Task: estimate the r2SCAN+SOC result for the yttrium titanium nitride Y$_2$TiN$_3$ (space group Cmmm).
Answer: calculated E$_g$ 0.0 eV

Q: What does PBEsol give for IrNi3Ti6Al2 (space group P3m1)?
A: The cell volume per atom is 14 Å3/atom.

Task: estimate the PBEsol result for the Mn-Rh compound Mn$_3$Rh (space group P$\bar{4}$m2) (strained +1.8% in shear between [001] and [110]).
Answer: average nearest-neighbour interatomic distance 2.515 Å, min. Mn–1NN distance 2.513 Å and maximum distance from Mn to its first-shell neighbors 2.613 Å

Q: What does MACE-MPA-0 (machine-learned potential) give for MgNiGaO4 (space group Imma) (+0.5% biaxial strain in the (100) plane)?
A: The elastic strain energy is 0.479 meV/atom and the average of the two in-plane principal stresses (tension taken as positive) is 1.471 GPa.

Task: estimate the PBEsol result for the Co-Pd-Ni compound CoPdNi (space group Imm2) (-1.6% isotropic strain within the (001) plane).
Answer: cell volume per atom 12 Å3/atom

Task: estimate the PBEsol result for TiNbMoCo (space group Imm2) (remark: without LO-TO splitting).
Answer: highest phonon wavenumber at q = 0 (without LO–TO splitting) 285 cm^-1

Q: What does PET-MAD-S 1.6+D3(BJ) (machine-learned potential) give for In$_3$Ga$_5$Se$_5$S$_3$ (space group P3m1)?
A: The cell volume per atom is 25 Å3/atom.

Task: estimate the PBEsol result for the Cd-Pd-Ga-Al compound Cd$_4$Pd$_2$GaAl (space group P$\bar{6}$m2) (-1.2% isotropic strain within the (0001) plane).
Answer: cell volume per atom 18 Å3/atom

Task: estimate the r2SCAN+rVV10 result for the platinum molybdenum sulfide PtMoS$_4$ (space group C2/m).
Answer: formation energy from the elements -0.5 eV per atom

Task: estimate the PBEsol result for the Lu-Pd-Al compound LuPdAl (space group Pnma) (under uniaxial strain of -3% in the [001] direction).
Answer: cell volume per atom 18 Å3/atom

Q: What does SG4 give for NiAs-type IrSn (at a pressure of 6 GPa)?
A: The calculated E$_g$ is 0.0 eV.

Task: estimate the r2SCAN result for RaAs2O6 (space group P-31m) (+0.8% uniaxial strain along [1-100]).
Answer: elastic strain energy 0.451 meV/atom and σ$_{uniaxial}$ (tensile > 0) 1.498 GPa

Q: What does GFN1-xTB (tight binding) give for the gallium aluminum indium nitride Ga$_4$AlInN$_6$ (space group Cmmm) (under uniaxial strain of -1.6% in the [001] direction)?
A: The softest optical mode frequency at q = 0 (negative if unstable) is -33.63 cm^-1.

Q: What does mBEEF give for Ga2B2N3As (space group P3m1)?
A: The average DOS within approximately ±0.2 eV of the Fermi level is 0.199 states/eV per atom.

Q: What does r2SCAN give for In$_3$Ga$_3$PSb$_5$ (space group Pm) (under uniaxial strain of +2.4% in the [001] direction)?
A: The maximum distance from Ga to its first-shell neighbors is 2.699 Å and the average transverse strain is -0.436 %.

Q: What does HSE06 give for half-Heusler TiPtGe (space group F-43m) (+2.4% biaxial strain in the (110) plane, other dimensions held)?
A: The average nearest-neighbour interatomic distance is 2.597 Å, the min. Ge–1NN distance is 2.598 Å and the maximum distance from Ge to its first-shell neighbors is 2.619 Å.

Q: What does r2SCAN give for pyrite IrO$_2$?
A: The average DOS within approximately ±0.4 eV of the Fermi level is 0.621 states/eV per atom.

Q: What does rev-vdW-DF2 give for the tantalum zirconium selenide TaZrSe$_2$ (space group P6$_3$/mmc)?
A: The formation energy from the elements is -0.5 eV per atom.

Task: estimate the HSE06 result for TiW6Al (space group R-3m).
Answer: formation energy from the elements 0.0 eV per atom

Q: What does LDA give for the Ba-Ir-Au-Cd compound Ba$_2$IrAuCd$_4$ (space group Amm2)?
A: The average DOS within approximately ±0.2 eV of the Fermi level is 0.493 states/eV per atom.

Q: What does PBEsol+D3(BJ) give for the sodium strontium selenide Na$_2$SrSe$_2$ (space group P$\bar{3}$m1) (-1% isotropic strain within the (11$\bar{2}$0) plane)?
A: The harmonic average of the effective mass of holes over crystal directions is 0.697 m_e, the elastic strain energy is 1.200 meV/atom and the average of the two in-plane principal stresses (tension taken as positive) is -0.697 GPa.

Q: What does MACE-MPA-0 (machine-learned potential) give for Sc2Cr2CSi2 (space group C2/m)?
A: The cell volume per atom is 14 Å3/atom.

Task: estimate the AM05 result for the Sc-Pd-Al compound Sc$_5$PdAl$_4$ (space group P4/mmm) (using the Sc$_5$PdGa$_4$ cell parameters) (remark: doubtful).
Answer: average DOS within approximately ±0.2 eV of the Fermi level 0.399 states/eV per atom

Q: What does HSE06 give for CaRhPdGe2 (space group I-4m2)?
A: The average DOS within approximately ±0.2 eV of the Fermi level is 0.449 states/eV per atom.

Q: What does HSE06 give for HgAl$_4$P$_4$Te (space group R3m)?
A: The calculated E$_g$ is 0.5 eV.

Q: What does MS-B86bl give for the Nb-W-Mo compound NbW$_5$Mo (space group Fmm2)?
A: The average DOS within approximately ±0.2 eV of the Fermi level is 0.413 states/eV per atom.

Q: What does rVV10 give for CrGeO$_3$ (space group Pmma) (antiferromagnetic order between adjacent (100) planes)?
A: The largest local magnetic moment (spin contribution) is 3.437 μB and the ΔE vs. ferromagnetic start is -30.16 meV per Cr atom.

Q: What does HSE06 give for La2GaAl4Si (space group Amm2)?
A: The cell volume per atom is 21 Å3/atom.

Task: estimate the r2SCAN result for the titanium niobium nickel silicide TiNb$_2$NiSi$_4$ (space group Pm).
Answer: cell volume per atom 15 Å3/atom

Q: What does r2SCAN give for La3MnAlS7 (space group P63) (spins alternating (0001) planes)?
A: The unit-cell parameter a is 10.25 Å, the c-axis lattice parameter is 6.060 Å, the density is 4.356 g/cc and the average nearest-neighbour interatomic distance is 2.502 Å.
In experiments on La3MnAlS7 (P63), a = 10.224, c = 6.02 Å.

Task: estimate the PBEsol result for rosiaite (PbSb$_2$O$_6$) (at a pressure of 7.5 GPa).
Answer: cell volume per atom 14 Å3/atom
When PbSb2O6 (P-31m) at ambient pressure is measured, the volume is 14.49 Å³/atom (diffraction).

Q: What does PBEsol give for ordered Sn$_{0.5}$Ge$_{0.5}$ (space group P6$_3$mc)?
A: The average DOS within approximately ±0.2 eV of the Fermi level is 0.043 states/eV per atom and the total-energy difference E − E_Amm2 is -67.44 meV/atom.